Task: estimate the r²SCAN+U ΔSCF, scaled to measurement result for Sr2CaAlO4F [Fmmm].
Answer: est. first 4f-to-5d transition energy of Ce(III) in absorption 3.33 eV

Task: estimate the r²SCAN+U ΔSCF, scaled to measurement result for Cs3Sr2H7 [I4/mmm, tetragonal].
Answer: est. first 4f-to-5d transition energy of Ce(III) in absorption 2.38 eV

Task: estimate the r²SCAN+U ΔSCF, scaled to measurement result for LaTeI [Pmmn, orthorhombic].
Answer: est. first 4f-to-5d transition energy of Ce(III) in absorption 2.70 eV

Task: estimate the r²SCAN+U ΔSCF, scaled to measurement result for Y2Si4CN6 [P21/c, monoclinic].
Answer: est. first 4f-to-5d transition energy of Ce(III) in absorption 2.55 eV

Q: What does r²SCAN+U ΔSCF, scaled to measurement give for CaY2BeO5 [P21/c, monoclinic]?
A: The est. first 4f-to-5d transition energy of Ce(III) in absorption is 3.05 eV.

Task: estimate the PBEsol ΔSCF, scaled to measurement result for YSeCl [Pmmn, orthorhombic].
Answer: est. first 4f-to-5d transition energy of Ce(III) in absorption 3.27 eV

Q: What does PBEsol ΔSCF, scaled to measurement give for Ruddlesden-Popper Sr2ZrO4 [I4/mmm] (remark: in a strongly distorted host)?
A: The est. first 4f-to-5d transition energy of Ce(III) in absorption is 3.30 eV.

Q: What does r²SCAN+U ΔSCF, scaled to measurement give for perovskite LaLuO3?
A: The est. first 4f-to-5d transition energy of Ce(III) in absorption is 3.84 eV.

Q: What does PBEsol ΔSCF, scaled to measurement give for α-Sr3(PO4)2?
A: The est. first 4f-to-5d transition energy of Ce(III) in absorption is 4.39 eV.

Task: estimate the PBEsol ΔSCF, scaled to measurement result for KGd(CO3)2 [Pmc21, orthorhombic].
Answer: est. first 4f-to-5d transition energy of Ce(III) in absorption 3.59 eV

Q: What does r²SCAN+U ΔSCF, scaled to measurement give for BaCa(CO3)2 [P321]?
A: The est. first 4f-to-5d transition energy of Ce(III) in absorption is 3.60 eV.

Q: What does r²SCAN+U ΔSCF, scaled to measurement give for GdLuO3 [Pnma, orthorhombic]?
A: The est. first 4f-to-5d transition energy of Ce(III) in absorption is 3.66 eV.

Q: What does r²SCAN+U ΔSCF, scaled to measurement give for Ba5(BO3)3(CN) [C2221, orthorhombic]?
A: The est. first 4f-to-5d transition energy of Ce(III) in absorption is 2.80 eV.

Task: estimate the PBEsol ΔSCF, scaled to measurement result for olivine-type NaGdGeO4.
Answer: est. first 4f-to-5d transition energy of Ce(III) in absorption 3.35 eV

Task: estimate the r²SCAN+U ΔSCF, scaled to measurement result for Ca2AlO3Cl [P4/nmm, tetragonal].
Answer: est. first 4f-to-5d transition energy of Ce(III) in absorption 3.50 eV

Task: estimate the PBEsol ΔSCF, scaled to measurement result for KSr2Si4O10F [P-1, triclinic].
Answer: est. first 4f-to-5d transition energy of Ce(III) in absorption 3.66 eV